According to RPBE, Cu₂Sb [P4/nmm, #129] has a volume of 17 Å³ per atom. In experiments on Cu2Sb (P4/nmm), the volume is 16.28 Å³/atom (diffraction).
According to r2SCAN meta-GGA, HgIn₂S₄ thiospinel has a cohesive energy of 3.08 eV per atom.
At the PBE+D3 level, magnetite (Fe₃O₄) [Fd3̄m, #227] (remark: D3 may have made this false) shows a spin moment of Fe of 3.38 μB. In experiments on it, the ordered moment is 3.6 μB (single crystal, for Fe, 298 K, B (octahedral) site, possibly 1.2% Ti, room temperature uncertain).
According to B3LYP, Na2CdGe2Se6 [Cc] (remark: it relaxed far from the starting structure) has a formation energy of -0.7 eV per atom.
According to r²SCAN with independent particles and HSE06's gap, where absorption reaches 1 per μm, LiGaSe2 [Pna21] (on the r2SCAN structure) has a theoretical optical gap of 3.28 eV. As measured, it has a band gap of 3.3 eV (powder, diffuse reflectance).
According to HSE06+D3, chalcopyrite LiInTe2 [I-42d] has a formation energy of -0.7 eV per atom.
According to HSE06+D3, spinel MnCr2S4 [Fd-3m] (remark: D3 may have made this false) has a theoretical band gap of 1.9 eV.
At the r2SCAN meta-GGA level, ZrAu₂ [I4/mmm, #139] shows a formation energy of -0.6 eV per atom.